At the DFT-HSE06 level, NaY(O2)2 (space group Fddd) shows a theoretical band-gap energy of 4.30 eV. At the DFT-r2SCAN level, Na2Zr(O2)3 (space group P31m) shows a theoretical band-gap energy of 2.32 eV. At the DFT-HSE06 level, Cs2ZrI6 (space group P6_3mc) shows a theoretical band-gap energy of 2.62 eV. According to DFT-HSE06, Na2CdSiO4 (space group I-42m) has a theoretical band-gap energy of 3.72 eV. According to DFT-HSE06, KIn(SeO4)2 (space group R-3) has a theoretical band-gap energy of 4.92 eV. At the GW (G₀W₀@r²SCAN) level, half-Heusler LiMgP (space group F-43m) shows a theoretical band-gap energy of 2.74 eV. Measurements on LiMgP (F-43m) find a band gap of 2.3 eV (cubic MgAgAs type (C1b, half-Heusler), powder, 300 K, UV-Vis diffuse reflectance). According to DFT-HSE06, NaAlF4 (space group P21/c) has a theoretical band-gap energy of 9.40 eV. At the DFT-HSE06 level, AlSnAsO6 (space group P312) shows a theoretical band-gap energy of 3.66 eV.